Calculated properties

crystal, space group, system, experiment, method, remark, result
Al7NAs6, R3, "neutral Al vacancy (site 3 of 3), 42-atom cell", -, revM06, doubtful, calculated largest energy gap near the Fermi level 1.726 eV; calculated energy gap between occupied and unoccupied states 1.726 eV; total spin magnetic moment of the cell 2.999 μ_B
Mg2Cd2Se3Te, C2, "copper on the cadmium site, sublattice concentration 1/8", -, ωB97X, doubtful, calculated largest energy gap near the Fermi level 4.970 eV
dilithium oxide (Li2O), Pnma, "cadmium on the lithium site (3-fold site), sublattice concentration 1/32", undoped Li2O (Fm-3m): band gap 8.0 eV, M08-SO, doubtful, calculated largest energy gap near the Fermi level 3.926 eV
Tl3CoCl5, I4/mcm, "rubidium on the thallium site (8-fold site), sublattice concentration 1/12", -, DFT-PBEsol, doubtful: it relaxed to a cell whose proportions differ from the given one's by over 8%, calculated largest energy gap near the Fermi level 0.641 eV; calculated energy gap between occupied and unoccupied states 0.641 eV
SbTeBr, P3m1, "As substituting for Te, 1 in 9", -, rVV10, -, calculated largest energy gap near the Fermi level 0.579 eV; calculated energy gap between occupied and unoccupied states 0.000 eV
Cu2MoO5, C2/m, "neutral oxygen monovacancy (1-fold site), 32-site supercell", -, HSEsol, -, calculated largest energy gap near the Fermi level 0.821 eV; calculated energy gap between occupied and unoccupied states 0.821 eV; total spin magnetic moment of the cell 6 μ_B; largest atomic spin magnetic moment 0.726 μ_B
Ba2ZnO3, C2/c, "calcium on the barium site (site 1 of 2), sublattice concentration 1/8", -, DFT-HSE06, -, calculated largest energy gap near the Fermi level 4.365 eV; calculated energy gap between occupied and unoccupied states 4.365 eV
stannic sulfide (SnS2), I41/amd, -, "SnS2 (2H, P-3m1): band gap 2.2 eV (indirect)", DFT-r2SCAN, -, calculated largest energy gap near the Fermi level 1.531 eV; calculated energy gap between occupied and unoccupied states 1.531 eV
SrLaAgS2Te, Cmcm, -, -, DFT-HSE06, -, calculated largest energy gap near the Fermi level 1.809 eV; calculated energy gap between occupied and unoccupied states 1.809 eV
Sr2HfSnO6, P21/c, -, -, r2SCAN+rVV10, -, calculated largest energy gap near the Fermi level 4.940 eV; calculated energy gap between occupied and unoccupied states 4.940 eV
Cs4LiNi5S8, Cm, widely separated impurity pair, -, DFT-HSE06, "doubtful: the moment doesn't fit the electron count, so bands are partly filled on this k-mesh", calculated largest energy gap near the Fermi level 1.434 eV; calculated energy gap between occupied and unoccupied states 0.000 eV; total spin magnetic moment of the cell 1.5 μ_B; largest atomic spin magnetic moment 0.286 μ_B
CsMg4Bi3, P4/mmm, -, -, DFT-HSE06, -, calculated largest energy gap near the Fermi level 1.161 eV; calculated energy gap between occupied and unoccupied states 1.161 eV
BaYAgS2Se, Cmcm, "antimony on the selenium site, sublattice concentration 1/6", -, M05, -, calculated largest energy gap near the Fermi level 1.353 eV; total spin magnetic moment of the cell 1 μ_B; largest atomic spin magnetic moment 0.339 μ_B
In3GaS3Se3, R3, -, -, r2SCANh, -, calculated largest energy gap near the Fermi level 0.564 eV; calculated energy gap between occupied and unoccupied states 0.564 eV
Mg3CdTe4, P-4m2, "I substituting for Te (next to 2 Cd and 2 Mg), 1 in 16", "Mg3CdTe4 (alloy, F-43m): band gap 2.8 eV (film)", AM05, -, calculated largest energy gap near the Fermi level 1.702 eV; calculated energy gap between occupied and unoccupied states 0.000 eV
Ge2ZrTiO6, R3m, "lithium on the germanium site (site 2 of 2), sublattice concentration 1/6", -, DFT-HSE06, -, calculated largest energy gap near the Fermi level 1.645 eV; calculated energy gap between occupied and unoccupied states 1.133 eV; total spin magnetic moment of the cell 1 μ_B; largest atomic spin magnetic moment 0.380 μ_B
Hf4S3Se5, Pm, -, -, DFT-r2SCAN, -, calculated largest energy gap near the Fermi level 0.886 eV; calculated energy gap between occupied and unoccupied states 0.886 eV
kyanite (Al2SiO5), P-1, "Ir substituting for Al (site 1 of 4), 1 in 8", "undoped Al2SiO5 (kyanite, P-1): band gap 9.4 eV (300 K, normal-incidence specular reflectance)", DFT-HSE06, -, calculated largest energy gap near the Fermi level 4.656 eV; calculated energy gap between occupied and unoccupied states 4.656 eV
strontium fluorotitanate (SrTiF6), Fm-3m, -, -, revTPSS, -, calculated largest energy gap near the Fermi level 5.109 eV; calculated energy gap between occupied and unoccupied states 5.109 eV
21R-carborundum, -, "sulfur on the carbon site (site 6 of 7), S doping level: 14.3%", "undoped SiC (21R, R3m): band gap 2.86 eV (exciton energy gap, at 4.2 or 6 K)", DFT-HSE06, doubtful, calculated largest energy gap near the Fermi level 0.204 eV
Y2Sc4O9, Cm, -, -, DD-r2SCANH, -, calculated largest energy gap near the Fermi level 6.223 eV; calculated energy gap between occupied and unoccupied states 6.223 eV
Rb2KTlBr4, P2/m, "neutral Rb vacancy (site 2 of 2), 32-atom cell", -, TASK, -, calculated largest energy gap near the Fermi level 5.774 eV; calculated energy gap between occupied and unoccupied states 0.000 eV
Sb2OSSe, C2/m, "neutral antisite selenium on the antimony sublattice (3-fold site), 30-site supercell", -, DFT (LDA), -, calculated largest energy gap near the Fermi level 0.534 eV; calculated energy gap between occupied and unoccupied states 0.000 eV
MgAl2Se4, I-42m, "phosphorus on the selenium site, sublattice concentration 1/20", -, r2SCAN+D4, -, calculated largest energy gap near the Fermi level 1.356 eV; calculated energy gap between occupied and unoccupied states 1.205 eV
alpha-copper indium selenide, -, "gadolinium on the indium site, sublattice concentration 1/8", undoped CuInSe2 (I-42d): band gap 1.06 eV, revPBE0, -, calculated largest energy gap near the Fermi level 1.584 eV; calculated energy gap between occupied and unoccupied states 1.584 eV; total spin magnetic moment of the cell 7 μ_B; largest atomic spin magnetic moment 6.890 μ_B
gallium(III) antimonide (GaSb), P42/mnm, "neutral antimony monovacancy, 32-site supercell", "undoped GaSb (zincblende, F-43m): band gap 0.67 eV (300 K)", DFT-HSE06, -, calculated largest energy gap near the Fermi level 0.318 eV; calculated energy gap between occupied and unoccupied states 0.000 eV
K2H2MnOF5, P21/m, -, -, HSEsol, not the ground state, calculated largest energy gap near the Fermi level 3.202 eV; calculated energy gap between occupied and unoccupied states 3.202 eV; largest atomic spin magnetic moment 3.436 μ_B
Hf3S2Se3Te, Cm, -, -, M06-SX, -, calculated largest energy gap near the Fermi level 0.985 eV; calculated energy gap between occupied and unoccupied states 0.985 eV
delafossite CuGaO2, R-3m, -, "band gap 2.55 eV (powder, optical absorption)", DD-RSH-CAM, -, calculated largest energy gap near the Fermi level 3.089 eV; calculated energy gap between occupied and unoccupied states 3.089 eV
CdInGaO4, Cm, "nitrogen on the oxygen site (next to 2 Cd, 1 Ga and 1 In), sublattice concentration 1/16", -, DFT-HSE06, -, calculated largest energy gap near the Fermi level 1.633 eV; calculated energy gap between occupied and unoccupied states 1.633 eV; total spin magnetic moment of the cell 1 μ_B; largest atomic spin magnetic moment 0.668 μ_B
SrGa2B2O7, Cmcm, "nitrogen on the oxygen site (site 4 of 4), N doping level: 7.14%", -, DFT-r2SCAN, -, calculated largest energy gap near the Fermi level 2.722 eV; calculated energy gap between occupied and unoccupied states 1.182 eV
WMoS3Se, Pmc21, "antimony on the sulfur site (site 3 of 3), sublattice concentration 1/12", -, DFT-r2SCAN, "doubtful: the moment doesn't fit the electron count, so bands are partly filled on this k-mesh", calculated largest energy gap near the Fermi level 0.884 eV; calculated energy gap between occupied and unoccupied states 0.000 eV